DFT results

According to SevenNet-0 (machine-learned potential), the neutral Nb vacancy in niobium disulfide (NbS₂) in P6₃/mmc, no. 194 (24-atom cell, S-rich) (remark: doubtful: it includes the strain energy of another functional's geometry) has a formation energy of 2.02 eV. According to HSE06, a sheet of Pb2SeS (remark: doubtful) has an electron affinity of 4.50 eV. At the PBE level, a neutral Ag antisite on the Sb site in β-AgMgSb (24-atom cell) shows a mean outward shift of the defect site's first shell of neighbours of -0.062 Å and a largest shift of a host atom of 0.140 Å. According to PBEsol, a (010)-oriented BaCsI₃ surface in Pnma, no. 62 (10.5 Å film) has an electron affinity of 2.18 eV. At the PBE+D3(BJ) level, a sheet of HfSeTe in P3m1 (1 layer) shows a mean distance to the nearest neighbour of 2.740 Å, a height between the outermost atoms of 3.368 Å and a lattice constant a of 3.817 Å. At the PBEsol level, the (10-10) surface of Sc2InAl3N6 in P31m (4.9 Å film) shows a surface energy of 1.70 J/m2. According to PW91, the (010) surface of GaAlS3 in Cc (9.6 Å film) has an electron affinity of 4.19 eV. At the r2SCAN level, C₅Si₃Ta₂ in I4̄m2, no. 119 (remark: doubtful: it includes the strain energy of another functional's geometry) shows a formation energy of 0.04 eV/atom. At the LDA level, the neutral Al vacancy in cubic aluminum antimonide (32-atom cell) (remark: doubtful) shows a net spin moment of the cell of 0.000 μB and a largest spin moment on one atom of 0.000 μB. At the PBE level, Al₄C₅Hf₂ in R3̄m, no. 166 shows a density of states within about 0.4 eV of the Fermi level of 0.149 states/eV per atom. At the PBE0@PBE level, 4H-silicon carbide in P6₃mc, no. 186 shows a calculated smallest direct gap of 5.042 eV. Measurements on SiC (cubic, F-43m) find a smallest direct gap of 6.0 eV (300 K). At the r2SCAN level, a neutral O interstitial in CsIO3 in R3m (35-atom cell, from the pure elements) shows a formation energy of 1.68 eV. According to HSE06, Al incorporated on the Ge sublattice (site 1 of 3) in Ge₃N₈Sn₃ in Pm, no. 6 (1 in 6) has a calculated widest gap near the Fermi level of 1.155 eV, a calculated gap between filled and empty levels of 0.151 eV and a largest spin moment on one atom of 0.441 μB. According to PET-MAD-S 1.6 (machine-learned potential), BiCl2F in P4/mmm (remark: doubtful: the cell and its end members may not have kept one structure) has an energy of mixing from BiF3 and BiCl3 in the Pm-3m structure of -9.199 meV/atom. At the MACE-MPA-0 (machine-learned potential) level, TiAlO3 in R3c shows a bulk modulus of 197 GPa. According to LDA, BiNi₂SbY₂ in R3m, no. 160 (remark: doubtful: it includes the strain energy of another functional's geometry) has a formation energy of -0.83 eV/atom. According to r2SCAN+rVV10, a two-dimensional structure of lead iodide (PbI₂) has an ionization energy of 6.62 eV. At the PBE level, CaPbTi2O6 in P4/mmm shows a lattice constant a of 3.922 Å, a lattice constant c of 7.857 Å, a density of 6.030 g/cm³, a mean distance to the nearest neighbour of 2.110 Å and a mean distance from Ca to its 12 nearest neighbours of 2.733 Å. At the RPBE level, O incorporated on the F sublattice in rutile manganese(II) fluoride (1 in 16) (remark: doubtful) shows a net spin moment of the cell of 0.999 μB. According to PBEsol, D019 MgCd3 in P63/mmc has a lattice constant a of 6.163 Å and a lattice constant c of 5.004 Å. In experiments on it, a = 6.26, c = 5.07 Å (Ni3Sn type). According to LDA, the (010) surface of YScInN3 in Imm2 (4.7 Å film) has an ionization energy of 4.16 eV. At the HSE06@PBE level, a sheet of BiSbSeTe2 in R3m (2 layers) shows a calculated smallest direct gap of 0.784 eV. At the PBEsol level, a (010)-oriented Ni₂Pd₄Si₃ surface in Amm2, no. 38 (10.6 Å film) shows a mean distance to the nearest neighbour of 2.338 Å, a distance between the film's outermost nuclei of 9.367 Å and a shortest distance between two atoms of 2.269 Å. According to PBE, a (112̄0)-oriented K₄P₂Zn surface in R3̄m, no. 166 (8.5 Å film) has an electron affinity of 2.50 eV. At the PBE level, a (112̄0)-oriented wurtzite boron phosphide surface (14.4 Å film) shows an electron affinity of 4.41 eV. At the BLYP level, CHf₃N₃Ti in R3m, no. 160 shows a density of states within about 0.4 eV of the Fermi level of 0.308 states/eV per atom. According to r2SCAN, a (112̄0)-oriented CdO₂Zn surface in P3m1, no. 156 (13.5 Å film) has an electron affinity of 4.82 eV. At the RPBE level, a (112̄0)-oriented AlGaNP surface in P3m1, no. 156 (7.1 Å film) shows an electron affinity of 3.98 eV. According to PBE, As incorporated on the Ge sublattice in GeSi₉ in I4̄, no. 82 (1 in 4) has a substitution energy of 0.44 eV. At the PET-OMat-S (machine-learned potential) level, a (112̄0)-oriented AlGaP₂ surface in R3m, no. 160 (3.9 Å film) shows a surface energy of 0.65 J/m2. According to PBE+D3(BJ), monoclinic indium monoselenide has a formation energy of -0.48 eV/atom. In experiments on InSe (R3m), the formation enthalpy is -118 kJ/mol, or -0.611 eV per atom (at 298 K). At the LDA level, a (112̄0)-oriented Al₂As₃Ga surface in P3m1, no. 156 (6.0 Å film) shows an electron affinity of 5.16 eV.